DFT results

cubic Ba₆N₂BiAs [#225]; WC; calculated E_gap 0.00 eV
monoclinic BiAsN₂F₂ [#15]; DFT-LDA; calculated E_gap 2.05 eV
MoSeTe [C2/m]; PBE+D3(BJ); calculated E_gap 0.62 eV
C54-titanium disilicide(001) surface, film thickness 6.4 Å; MS2; calculated E_gap 0.00 eV [observed: bulk TiSi2 (face-centred orthorhombic, Fddd): band gap = 0 eV (a metal, no gap)]
rhombohedral InAl₂GaO₆ [#146]; hybrid DFT (HSE06); calculated E_gap 4.96 eV
rhombohedral Na₃W₅ [#155]; DFT (r2SCAN); calculated E_gap 0.00 eV
rhombohedral Ga₅P₂As₃ [#160]; HSEsol; calculated E_gap 1.71 eV [observed: GaAs0.6P0.4 (alloy, F-43m): band gap = 1.91 eV (300 K)]
monoclinic Bi₂Sb₂STe₅ [#6], two-dimensional crystal, 1-layer slab; PBE+D3; calculated E_gap 0.82 eV